Calculated properties

ScErO<sub>2</sub> (space group R-3m) / HSE06 / magnetic moment: 0.7 μB per atom
ZnHg<sub>2</sub>CdTe<sub>4</sub> (space group Pmm2) / PBEsol / bulk modulus: 43 GPa
beryllium telluride (space group P4<sub>2</sub>/mnm), at 2 GPa / PBEsol (remark: without LO-TO splitting) / highest zone-center phonon: 529 cm⁻¹; vs observed: BeTe (F-43m): highest zone-centre phonon = 461 cm⁻¹ (film, Raman scattering)
L12 CoNi<sub>3</sub> (space group Pm-3m), +2.4% biaxial strain in the (001) plane / HSE06 (remark: doubtful: the cells may be in different spin or electronic states, so their differences needn't come from the stated change) / lowest optical phonon at the zone centre (negative if imaginary): 197.0 cm⁻¹
Hg<sub>3</sub>SSe<sub>2</sub> (space group P3m1), -0.8% uniaxial strain along [11-20] / Stillinger-Weber (force field) / energy relative to the unstrained cell: 0.315 meV/atom / uniaxial stress, positive in tension: -0.470 GPa
VPtAl (space group F-43m) / PBEsol / highest zone-centre vibration of the computed cell: 351.6 cm⁻¹
YAgZnAl2 (space group I4mm), on the lattice of YCuZnAl2 / r2SCAN / lowest optical phonon at the zone centre (negative if imaginary): 106.6 cm⁻¹
Pb<sub>4</sub>GeSn<sub>3</sub> (space group Cm) / LDA / density of states within about 0.2 eV of the Fermi level: 0.208 states/eV per atom
InAl<sub>5</sub>As<sub>6</sub> (space group P-31m), -3% uniaxial strain along [1-100] / HSE06 / theoretical band gap: 0.0 eV
GaIrCaBa (space group R3m) / PET-OMAD-S (machine-learned potential) / elastic constant C44: 13.74 GPa / Poisson's ratio (Hill average): 0.339 / longitudinal speed of sound in a polycrystal: 3.357 km/s / transverse speed of sound in a polycrystal: 1.655 km/s / elastic Debye temperature: 175.5 K
Hg<sub>4</sub>PbS<sub>4</sub>Se (space group R3m), on the lattice of CdHg4S4Se / r2SCAN / lowest optical phonon at the zone centre (negative if imaginary): -25.83 cm⁻¹
Cd<sub>5</sub>SSe<sub>4</sub> (space group R3m) / PBEsol+D3(BJ) / volume: 27 Å³ per atom